Calculated properties

formula & space group & case & theory & remark & calculated minimum direct energy gap [eV] & measured \\
\hline
Sc3SbSe3Te3 & Pm & - & HSE03 & - & 1.438 & - \\
BaCaF4 & P4/mmm & +1% biaxial strain in the (001) plane & TPSS & - & 7.094 & - \\
ordered Cs0.5Rb0.5I & P4/mmm & - & GW (G₀W₀@PBE) & - & 5.376 & - \\
columbite TiO2 & - & ε_biax = +2.4% in the (010) plane & PBE & - & 2.398 & unstrained TiO2 (anatase, I41/amd): smallest direct gap 3.98 eV (experiment quoted from earlier work) \\
HfZrTi2S8 & Pm & ε_biax = -3.6% in the (001) plane & GLLB-SC & - & 0.919 & - \\
LiBaAs & P-6m2 & -1.2% biaxial strain in the (0001) plane & HSE06 & - & 1.220 & - \\
HfTiS4 & - & sheet, on the lattice of HfTiSe4 & HSE06 & - & 1.653 & - \\
NaNbO3 & Pna21 & ε_biax = +3% in the (001) plane & PBE0@PBE & - & 5.178 & unstrained NaNbO3 (Pbcm): smallest direct gap 4.45 eV (295 K, spectroscopic ellipsometry) \\
Al4PAs2Sb & R3m & under uniaxial strain of +1% in the [0001] direction, other dimensions fixed & B3LYP & - & 1.909 & - \\
CdS & F-43m & at the lattice parameters of CdSe & HSE06 & - & 1.379 & unstrained CdS (wurtzite, P63mc): band gap 2.42 eV (at Γ) \\
In2AlSb3 & Imm2 & at the lattice parameters of Ga2AlSb3 & HSE06@PBE & - & 1.805 & - \\
Pb2SiGeN4 & P3m1 & ε_biax = +1% in the (0001) plane & HSE06@PBE & - & 2.289 & - \\
Pb2BiTaO6 & Pmm2 & - & PBE0 & - & 3.195 & - \\
Hf3SnO8 & P-4m2 & under an applied pressure of 6 GPa & HSE06@PBE & - & 4.484 & - \\
ZrSnS4 & - & atomically thin sheet, strained -0.5% along both in-plane axes & LDA & doubtful: the gap is so narrow that the bands may be crossed or inverted & 0.830 & - \\
NaYZr2O6 & Amm2 & - & HSE06@PBE & - & 5.390 & - \\
Ga4Al2SbPAs4 & C2 & ε_biax = +1% in the (001) plane & GLLB-SC & - & 1.140 & - \\
ordered GaP0.75As0.25 & Cm & - & PBE+D3(BJ) & - & 1.395 & - \\
ordered MoSe1.25S0.75 & Cm & uniaxial [010] strain of -1% & LAK & - & 1.616 & - \\
Sc3GaAl4N8 & R-3m & - & rev-vdW-DF2 & - & 1.324 & - \\
Lu2Sc2InGa2N7 & Imm2 & - & HSE06 & - & 2.259 & - \\
AlBN2 & P-62m & at 4 GPa & HSE06@PBE & - & 3.578 & - \\
cubic perovskite SrTiO3 & - & - & PBE & - & 2.273 & smallest direct gap 3.75 eV (cubic perovskite) \\
ordered WS0.5Se1.5 & P3m1 & uniaxial [1-100] strain of +0.75% & GFN1-xTB (tight binding) & - & 1.617 & - \\
B1 NaF & - & uniaxial [110] strain of -1% & PBE0@PBE & - & 9.044 & unstrained NaF (Fm-3m): band gap 12.0 eV (298 K, approximate value) \\
Al7Te10 & R32 & on the lattice of Ga7Te10 & PBE & - & 1.422 & - \\
RuFeTe2Se2 & P2/m & - & revPBE & doubtful: the gap is so narrow that the bands may be crossed or inverted & 0.488 & - \\
zinc-blende Si0.5Ge0.5 & F-43m & - & GW (G₀W₀@PBE) & - & 2.840 & - \\
ordered InTe0.5S0.5 & Fmmm & ε_biax = -1% in the (001) plane & r2SCAN & - & 0.201 & - \\
AlBNP & P-6m2 & at 2 GPa & HSE06@PBE & - & 1.214 & - \\
ordered In0.25Ga0.75N & P3m1 & - & PBE0@PBE & - & 2.274 & In0.25Ga0.75N (alloy, P63mc): band gap 2.55 eV (film, 105 nm, 295 K, optical transmission) \\
TaVO5 & I4mm & at the lattice parameters of TaNbO5 & PW91 & doubtful: the gap is so narrow that the bands may be crossed or inverted & 0.063 & - \\